Benchmark for C18H10F12I2N2 (P-1)

Volume
- measured: 12.74 Å³/atom (273 K, diffraction)
- calculated, r²SCAN+rVV10: 11.59 Å³/atom